DFT results

formula & symmetry & system & method & remark & result & experiment \\
\hline
MoGeSi & I4mm & substitutional tungsten impurity at the molybdenum site, substitution level 1/9 & PBEsol & - & near-Fermi-level density of states (DOS, window half-width ≈ 0.4 eV) 0.197 states/eV per atom & - \\
Ag2CuSn & P21/m & (100) surface, 4.9 Å film & MACE-MPA-0 (machine-learned potential) & - & surface energy σ 0.6 J/m^2 & - \\
LiBaF3 & Pm-3m & - & HSE06+D3(BJ)-ATM & - & calculated largest energy gap near the Fermi level 8.750 eV; calculated E$_{LUMO}$ − E$_{HOMO}$ 8.750 eV & optical gap = 10.08 eV (single crystal, VUV absorption edge) \\
CuAu-type In$_{0.5}$Ga$_{0.5}$As & - & substitutional germanium impurity at the gallium site, biaxial ε$_{∥}$ = +1.5% on (001), 25% Ge & PBE & - & length of lattice vector a 4.277 Å; lattice parameter c 5.962 Å; mean dopant–neighbour distance over the 4 closest atoms 2.574 Å; atomic volume change ΔΩ/Ω$_{0}$ 0.976 % & - \\
anatase HfO$_{2}$ & - & (001)-oriented surface, slab thickness = 13.2 Å & HSE06 & - & calculated band gap E$_{g}$ 5.0 eV & bulk HfO2 (phase not stated): band gap = 5.8 eV (approximate) \\
ThSiO$_{4}$ & I4$_{1}$/amd & (110)-oriented surface, slab thickness = 10.1 Å & HSE06 & - & IP 8.1 eV & - \\
HfTiSi2 & P21/m & - & r²SCAN & doubtful: it includes the strain energy of another functional's geometry & ΔE$_{f}$ -0.8 eV/atom & - \\
LaIrGe & I41md & Pb substituting for Ir, 1 in 10 & PBEsol & - & substitution energy E$_{sub}$ 1.1 eV & - \\